PBEsol gives AgLaNb2O7 in I-4m2 (at 2.5 GPa) a volume per atom of 14.1 Å³/atom. Measurements on AgLaNb2O7 (I41/acd) at ambient pressure find a volume of 14.63 Å³/atom (diffraction).